First-principles data

InAlPSb (R3m, #160) by DFT (PBE) -> density 4.366 g/cm³, avg. NN distance r_NN 2.585 Å, cell parameter a 4.264 Å, c-axis lattice parameter 21.35 Å, mean distance d_avg of the 4 nearest atoms from the Al site 2.575 Å
Mg₂Cd₂HgS₅ (R3m, #160), -0.75% axial strain in the [0001] direction by PET-MAD-S 1.6+D3(BJ) (machine-learned potential) -> volume 24.0 Å^3/atom
MnS (Fm-3m) by DFT-LDA (remark: not the ground state) -> net magnetic moment μ 1.96 μ_B/atom
MnFePtCo (P4mm, #99), -1.5% axial strain in the [001] direction by DFT (PBEsol) -> volume 12.6 Å^3/atom
ordered Sn₀.₅Si₀.₅O₂ (Pmmm, #47), P = 5 GPa by DFT-LDA -> theoretical E_g 2.00 eV
Zn4SSe3 (Cm) by DFT (PBEsol) -> ΔE_f -0.69 eV per atom
ZrSSe (P3̄m1, #164) by GFN1-xTB (tight binding) (remark: doubtful: it relaxed to a cell whose proportions differ from the given one's by over 8%) -> theoretical lowest direct bandgap 0.172 eV
V7HgO12 (C2/m) by PBE+U -> cell parameter a 10.44 Å, unit cell dimension b 7.646 Å, c-axis lattice parameter 7.543 Å, conventional unit cell angle β 133.7 degrees
hexagonal Li3Sb (P63/mmc), at 4.5 GPa by r2SCAN meta-GGA -> volume 17.6 Å^3/atom [experiment: Li3Sb (P63/mmc) at ambient pressure: volume = 19.88 Å³/atom (diffraction)]
ordered Sc₀.₆₂₅In₀.₃₇₅N (Pmm2, #25), +0.8% axial strain in the [010] direction by DFT (PBE) -> cell parameter a 3.253 Å, unit cell dimension b 9.268 Å, c-axis lattice parameter 6.447 Å, density 5.820 g/cm³, avg. NN distance r_NN 2.259 Å, minimum first-shell coordination distance d_min of N 2.213 Å
MnFeNi₂ (Pmmm, #47) by DFT (PBEsol) -> cell parameter a 2.476 Å, unit cell dimension b 3.534 Å, c-axis lattice parameter 4.948 Å, density 8.749 g/cm³, avg. NN distance r_NN 2.458 Å, minimum first-shell coordination distance d_min of Mn 2.474 Å
InGaSe2 (P-3m1) by PBEsol+D3 -> m_e* 0.08 m_e
ordered Sn₀.₁Ge₀.₁Si₀.₈ (R3m, #160), under biaxial strain of +1.5% in the (0001) plane by HSE06 hybrid DFT -> theoretical E_g 0.73 eV
Al₂AsBi (R3m, #160) by DFT (PBEsol) -> density 5.168 g/cm³, avg. NN distance r_NN 2.537 Å, cell parameter a 4.243 Å, c-axis lattice parameter 20.89 Å, mean distance d_avg of the 4 nearest atoms from the Bi site 2.683 Å
MoSTe (R3m, #160) by DFT (PBEsol) -> ΔE_f -0.58 eV per atom
Y₃Sc₂In₃N₈ (Pm, #6), +1.5% axial strain in the [010] direction by DFT (PBE) (remark: doubtful) -> m_h* (harmonic average over directions) 2.674 m_e